Computed values

Sc5C3N (#186)
functional: PET-OMat-S (machine-learned potential)
ΔEf: -0.68 eV per atom

Sb2SSeTe, 2D slab, biaxial in-plane strain ε = +4.5%
functional: PBE+D3(BJ)
calculated direct gap Eg,dir: 1.048 eV

LaScO3 (I4/mcm)
functional: DFT-HSE06
calculated bandgap energy: 4.71 eV
measured: LaScO3 (Pnma): band gap = 6.0 eV (onset of optical conductivity)

Os4GeSi3 (#146), (11-20) biaxial strain, ε = +1.5%
functional: DFT-PBE
remark: doubtful
direction-averaged hole mass mh (harmonic mean): 0.883 m_e

SnNbS2Se2 (#10), (100) biaxial strain, ε = -0.8%
functional: DFT (LDA)
N(E) within ~0.2 eV of EF: 0.468 states/eV per atom
mean in-plane stress (negative in compression): -0.905 GPa

Ga4NAs2Sb (#25)
functional: PET-OMat-S (machine-learned potential)
remark: without LO-TO splitting
highest-frequency Γ mode without LO–TO splitting: 515 1/cm

Cu3InO2 (#166), (0001) biaxial strain, ε = -0.8%
functional: DFT-PBEsol
atomic volume: 15.3 A^3/atom

MoVTi2N2 (#44), +2% axial strain along [010] at fixed cross-section
functional: DFT-r2SCAN
mean NN distance: 2.009 angstrom
minimum first-shell coordination distance d_min of Ti: 2.013 angstrom
longest Ti–neighbour distance in the first coordination sphere: 2.169 angstrom